TlAsO2 in Cc | r²SCAN+rVV10 | total magnetic moment per atom: 0.00 μB per atom
RaPb3 in Pm-3m, No. 221 | r²SCAN+rVV10 | total magnetic moment per atom: 0.00 μB per atom
YbHCl in P4/nmm, No. 129, U: 5, valence: 2 | r²SCAN+U, with Yb²⁺ and U = 5 eV | position of the highest occupied 4f level (r2SCAN+U): 2.4 eV
ThSnS4 in I4_1/a, No. 88, Ga replacing Sn | r²SCAN+rVV10 | emission FWHM at room temperature: 0.42 eV | defect Huang-Rhys factor S: 24.3
Rh2Te in Cmcm, No. 63 | r²SCAN | ΔEf: -0.22 eV per atom
In2Te5(I) | r²SCAN+rVV10 | cell volume per atom: 35.1 A^3/atom [experimental value: In2Te5 (C2/c): volume = 35.19 Å³/atom (diffraction)]
ThFe2Si2 in I4/mmm, No. 139, (0 0 1) surface | PET-MAD (on structures that it relaxed, not DFT) | energy barrier for dissociating gaseous NH3 on the surface from a machine learning force field (MLFF), with structures optimised by the same model: 0.00 eV | dissociation barrier of adsorbed NH3 (MLIP, on MLIP-relaxed structures): 0.86 eV
delafossite AgInO2 in R-3m | DD-r²SCANH with spin-orbit coupling | energy by which the lowest direct gap exceeds the band gap with the DD-r2SCANH functional: 0.91 eV